Calculations on a (100)-oriented surface of Tl2MnSiSe4 (#121) (11.9 Å thick film) with PBEsol (remark: not the ground state) yield a maximum spin magnetic moment on a single atom of 4.242 μB. With HSE03, we obtain for chromium replacing tungsten (CrW) in MnWN2 (#194) (sublattice concentration 1/8) a maximum spin magnetic moment on a single atom of 3.990 μB. With HISS, we obtain for MgMnF4 (#15) a maximum spin magnetic moment on a single atom of 4.488 μB. Calculations on nitrogen replacing oxygen (NO) in H3OBr (#160) (sublattice concentration 1/9) with CAM-B3LYP (remark: doubtful: differences from other cells or methods may come from unequal k-meshes, smearings or other settings) yield a maximum spin magnetic moment on a single atom of 0.321 μB. With r2SCAN+rVV10, we obtain for Mn2Ta2O7 (#12) (remark: not the ground state) a maximum spin magnetic moment on a single atom of 4.298 μB. Experimentally, MgV2O4 (I41/amd) has an ordered moment of 0.7 μB (for V, neutron diffraction). With HSE12s, we obtain for MgV2O4 (#141) (remark: not the ground state) a maximum spin magnetic moment on a single atom of 1.694 μB. Calculations on Ca2RuCuO6 (#146) with WC yield a maximum spin magnetic moment on a single atom of 0.860 μB. Calculations on sodium replacing tin (NaSn) in K2NiF4-type Ba2SnO4 (sublattice concentration 1/5) with r²SCAN (remark: doubtful: differences from other cells or methods may come from unequal k-meshes, smearings or other settings) yield a maximum spin magnetic moment on a single atom of 0.737 μB. Calculations on a (100)-oriented surface of NpOSe (#129) (7.6 Å thick film) with SOGGA yield a maximum spin magnetic moment on a single atom of 3.322 μB. With HSE06, we obtain for the (11-20) surface of LiRaFeF6 (P312) (10.6 Å film) a maximum spin magnetic moment on a single atom of 4.259 μB. Calculations on a nanosheet of CoTeMoO6 with PBEsol+U yield a maximum spin magnetic moment on a single atom of 2.739 μB. Calculations on Cs4CrSeS3 (#8) with r²SCAN yield a maximum spin magnetic moment on a single atom of 2.112 μB and a ΔE_mix vs. I-42m Cs4CrSe4 and I-42m Cs4CrS4 of 0.536 meV atom⁻¹. Calculations on a (110)-oriented surface of Mg2Sc2MnS6 (#12) (15.7 Å thick film) with HSE06 yield a maximum spin magnetic moment on a single atom of 4.534 μB. Calculations on a (100)-oriented surface of Fe4Co3Pd (#139) (7.7 Å thick film) with PBEsol (remark: doubtful: the cells may differ in a second way, such as a distortion that only some of them made, so their differences needn't come from the stated change) yield a maximum spin magnetic moment on a single atom of 2.891 μB. Calculations on VBiO3 (#62) with LDA+U yield a maximum spin magnetic moment on a single atom of 1.825 μB. With r2SCAN+SOC, we obtain for a (11-20)-oriented surface of BaVF6 (#148) (3.7 Å thick film) a maximum spin magnetic moment on a single atom of 0.967 μB and a largest absolute orbital contribution to an atom's magnetic moment of 0.006 μB. With r2SCAN+D3(BJ), we obtain for a neutral vacant indium site (VIn) (site 3 of 4) in In4Al3P5Sb2 (#8) (periodic cell with 42 atoms) a maximum spin magnetic moment on a single atom of 0.116 μB. Calculations on silicon replacing oxygen (SiO) (3-fold site) in orthorhombic CaZrO3 (#62) (sublattice concentration 1/24) with HSE06 (remark: doubtful: two programs disagree under PBEsol) yield a maximum spin magnetic moment on a single atom of 0.763 μB. Calculations on Sn2NiF6 (#147) with HSE03 yield a maximum spin magnetic moment on a single atom of 1.802 μB. With r²SCAN, we obtain for a (001)-oriented surface of LiFeSn2O6 (#15) (5.5 Å thick film) (remark: not the ground state; doubtful: the result may have an error that comes from the set-up or the analysis) a maximum spin magnetic moment on a single atom of 3.868 μB. With HSE06, we obtain for K3NaFeCl6 (#167) a maximum spin magnetic moment on a single atom of 3.664 μB. Calculations on sodium replacing magnesium (NaMg) in MgTe (#216) (sublattice concentration 1/16) with PBEsol yield a maximum spin magnetic moment on a single atom of 0.085 μB. With LDA+U, we obtain for Ba3HfFe2O9 (#164) a maximum spin magnetic moment on a single atom of 3.685 μB. Calculations on Co2Mn3O8 (#12) with HLE16 yield a maximum spin magnetic moment on a single atom of 3.594 μB. Calculations on CuAlF6 (#148) with LDA+U yield a maximum spin magnetic moment on a single atom of 1.124 μB. With PBEsol, we obtain for a (100)-oriented surface of trirutile-type NiSb2O6 (4.7 Å thick film) a maximum spin magnetic moment on a single atom of 1.512 μB. With PBEsol, we obtain for the (101) surface of IrCo4Al5 (P4/mmm) (11.2 Å film) a maximum spin magnetic moment on a single atom of 1.360 μB. With r²SCAN, we obtain for a (111)-oriented surface of L12-ordered CoPt3 (6.6 Å thick film) a maximum spin magnetic moment on a single atom of 2.301 μB. Calculations on tungsten replacing magnesium (WMg) in wurtzite-derived MgGeN2 (sublattice concentration 1/8) with HSE06 (remark: doubtful: two programs disagree under PBEsol) yield a maximum spin magnetic moment on a single atom of 0.888 μB. With HSE06, we obtain for the (100) surface of SrV3O8 (C2/m) (8.6 Å film) a maximum spin magnetic moment on a single atom of 0.642 μB. With r²SCAN, we obtain for a (100)-oriented surface of NaNpCO5 (#31) (4.9 Å thick film) a maximum spin magnetic moment on a single atom of 1.490 μB. Calculations on niobium replacing titanium (NbTi) in MgZrTiO5 (#36) (sublattice concentration 1/6) with PBEsol yield a maximum spin magnetic moment on a single atom of 0.156 μB.